Calculated properties

| compound | symmetry | experiment | method | longitudinal elastic wave velocity [km s⁻¹] | shear wave velocity [km s⁻¹] | Debye temp. [K] |
|---|---|---|---|---|---|---|
| cubic cobalt diselenide | - | Debye temperature = 345 K (calorimetric, low-temperature specific heat) | r2SCAN+D3 | 4.92 | 2.91 | 376 |
| chalcopyrite copper iron disulfide | - | longitudinal speed of sound = 4.72 km/s (tetragonal chalcopyrite, ceramic, 300 K, ultrasonic 5 MHz transducer), transverse speed of sound = 2.536 km/s (tetragonal chalcopyrite, ceramic, 300 K, ultrasonic 5 MHz transducer), Debye temperature = 294 K (chalcopyrite) | optB86b-vdW | 4.96 | 2.21 | 284 |
| hexagonal Sc3In | P63/mmc | Debye temperature = 343 K (from elastic constants, sound velocity) | DFT (PBEsol) | 5.17 | 2.99 | 351 |
| LaOs4Sb12 | Im-3 | Debye temperature = 270 K (single crystal, calorimetric, relaxation calorimetry) | vdW-DF3-opt2 | 4.32 | 2.40 | 273 |
| cubic zinc telluride | - | longitudinal speed of sound = 3.8 km/s (298 K), Debye temperature = 230 K (calorimetric, low-temperature heat capacity) | revPBE | 3.59 | 2.02 | 213 |
| Ce3Pd3Bi4 | I-43d | - | RPBE | 3.20 | 1.68 | 188 |
| orthorhombic perovskite NGO | - | Debye temperature = 514.2 K (77 K, from elastic constants, ultrasonic elastic constants) | vdW-DF3-opt2 | 6.15 | 3.30 | 481 |
| hafnium indium carbide MAX phase | - | Debye temperature = 330 K (211 MAX phase, calorimetric) | DFT (PBEsol) | 4.84 | 2.93 | 373 |
| fcc Ir | Fm-3m | longitudinal speed of sound = 5380 m/s (fcc, 293 K), transverse speed of sound = 3050 m/s (fcc), Debye temperature = 414 K (from elastic constants) | vdW-DF2 | 4.89 | 2.86 | 375 |
| chalcopyrite copper indium ditelluride | - | longitudinal speed of sound = 3.52 km/s (at room temperature, by ultrasonic pulse-echo, on a polycrystal), transverse speed of sound = 1.853 km/s (polycrystal, 295 K, ultrasonic pulse-echo), Debye temperature = 195 K (chalcopyrite, calorimetric, 0 K value, low-temperature specific heat) | rVV10 | 3.44 | 1.77 | 185 |
| PtAs2 | Pa-3 | Debye temperature = 325 K (approximate) | BEEF-vdW | 4.70 | 2.76 | 339 |
| LaTi2Al20 | Fd-3m | - | BEEF-vdW | 7.31 | 4.45 | 565 |
| chalcopyrite ZnSnAs2 | I-42d | transverse speed of sound = 2.49 km/s, Debye temperature = 271 K (from data near 4 K, thermal conductivity) | r2SCAN+rVV10 | 4.50 | 2.53 | 284 |
| calcium magnesium silicide (CaMgSi) | Pnma | - | r2SCAN+D3 | 7.16 | 4.50 | 522 |
| geversite (platinum diantimonide) | - | Debye temperature = 330 K (pyrite, single crystal, 0 K, calorimetric, approximate) | BLYP | 3.83 | 2.17 | 243 |
| rock-salt rubidium chloride | Fm-3m | longitudinal speed of sound = 3.07 km/s (298 K), transverse speed of sound = 1.65 km/s (rock salt, 300 K, Hill average of single-crystal elastic constants, resonance), Debye temperature = 168 K (298 K, from elastic constants, sound velocities) | r2SCAN+D4 | 3.20 | 1.74 | 166 |
| chromium tetraphosphide (CrP4) | C2/c | - | SCAN | 7.92 | 4.84 | 622 |
| orthorhombic gadolinium manganite | - | Debye temperature = 474 K (calorimetric, approximate, from low-temperature specific heat) | revPBE+D3 | 5.72 | 2.86 | 422 |
| cubic yttrium(III) oxide | Ia-3 | longitudinal speed of sound = 6.66 km/s (cubic, polycrystal, 298 K, resonance), transverse speed of sound = 3.712 km/s (polycrystal, 99.7% dense, ultrasonic), Debye temperature = 465 K (cubic, single crystal) | rVV10 | 6.77 | 3.60 | 481 |
| B4C | Cm | B4C (R-3m): longitudinal speed of sound = 14.14 km/s (polycrystal, ultrasonic), transverse speed of sound = 8.7 km/s (typical polycrystalline ceramic, density 2.52 g/cm3), Debye temperature = 1480 K (polycrystal, from elastic constants, ultrasonic pulse-echo overlap) | vdW-DF-cx | 14.0 | 8.78 | 1480 |
| fluorite-type lead difluoride | - | longitudinal speed of sound = 3.407 km/s (fluorite, 298 K, Hill average of single-crystal elastic constants, resonance), transverse speed of sound = 1.7 km/s (fluorite, single crystal, 298 K, Hill average of single-crystal constants, resonance), Debye temperature = 218 K (β) | PBE+D3 | 3.62 | 1.73 | 222 |
| sodium bromate (NaBrO3) | P213 | longitudinal speed of sound = 3.954 km/s (cubic, single crystal, 298 K, Hill average of single-crystal constants, adiabatic, ultrasonic pulse), transverse speed of sound = 2.235 km/s (cubic, single crystal, 298 K, Hill average of single-crystal constants, adiabatic, ultrasonic pulse), Debye temperature = 217 K (from elastic constants, BrO3 counted as one unit) | r2SCAN meta-GGA | 4.13 | 2.36 | 317 |
| half-Heusler TiNiSn | F-43m | Debye temperature = 417 K (calorimetric, low-temperature specific heat) | revPBE | 5.43 | 3.07 | 388 |
| delta-tungsten monocarbide | - | longitudinal speed of sound = 7.04 km/s (ceramic, hot-pressed, 2.8 wt% W2C, about 1% porosity), transverse speed of sound = 4.4 km/s (ceramic, 98.5% dense, sound velocity measurement), Debye temperature = 621 K (calorimetric, per gram-atom basis, average or preferred value, low-temperature heat capacity) | r2SCAN meta-GGA | 7.16 | 4.36 | 654 |